trigonal BaSr2O3 (P-3m1, no. 164) (uniaxial [0001] strain of -2%) was studied in HSE06@PBE, where its calculated smallest direct gap equals 4.292 eV.

Within DFT-PBE, monoclinic ordered Ta1.6Nb0.4Ge (C2/m, no. 12) (remark: doubtful: it includes the strain energy of another functional's geometry) is found to have a formation energy of 0.11 eV per atom.

tetragonal NaLaHf2O6 (P4/mmm, no. 123) (at 9 gigapascals) was studied in PBE0@PBE, where its calculated smallest direct gap equals 6.306 eV.

Within DFT-PBE, tetragonal ordered SrHf0.5Ti0.5O3 (I4/m, no. 87) is found to have a formation energy of -3.27 eV per atom.

cubic ScGe2TaO6 (Fm-3m, no. 225) was studied in DFT-r2SCAN, where its lattice constant a equals 8.016 Å, its density equals 6.023 g/cm³, its mean distance to the nearest neighbour equals 2.146 Å, its shortest distance from O to its first shell of neighbours equals 1.963 Å and its longest distance from O to its first shell of neighbours equals 2.045 Å.

SbGa4As5 (Cm) was studied in PBE+D3, where its formation energy equals -0.21 eV per atom.

Within DFT (LDA), α-Bi2SeO5 ((100)-plane biaxial strain: -4.5%, cell clamped out of plane) (remark: doubtful) is found to have a hole mass (harmonic mean over directions) of 2.326 m_e.

Within MACE-MPA-0 (machine-learned potential), trigonal ordered CuIn0.5Ga0.5O2 (P-3m1, no. 164) is found to have a shear modulus (Hill average) of 43.81 GPa, a Young's modulus (Hill average) of 118.1 GPa, an elastic constant C11 of 176.9 GPa, an elastic constant C12 of 83.60 GPa, an elastic constant C13 of 87.22 GPa and an elastic constant C33 of 336.9 GPa.

Measurements on unstrained SiO2 (P3221) find a volume of 12.55 Å³/atom (diffraction). orthorhombic SiO2 (Ima2, no. 46) (+1.5% biaxial strain parallel to (100)) was studied in DFT-PBEsol, where its volume equals 18.3 Å³ per atom.

HfNbAlC (P-6m2) was studied in PET-MAD-S 1.6 (machine-learned potential), where its volume equals 15.4 Å³ per atom.

In the lab, FePt (P4/mmm) shows a = 2.722, c = 3.7 Å (diffraction). In the lab, FePt (tetraferroplatinum, tetragonal, P4/mmm) shows a density of 15.16 g/cm³. fct FePt was studied in DFT-PBEsol, where its density equals 15.56 g/cm³, its mean distance to the nearest neighbour equals 2.657 Å, its lattice constant a equals 2.683 Å, its lattice constant c equals 3.721 Å and its mean distance from the Pt site to its 12 nearest neighbours equals 2.666 Å.

Experimentally, LiNbO3 (R3c) has a smallest direct gap of 3.8 eV (single crystal, optical absorption). Within HSE06@PBE, monoclinic LiNbO3 (C2/m, no. 12) is found to have a calculated smallest direct gap of 5.638 eV.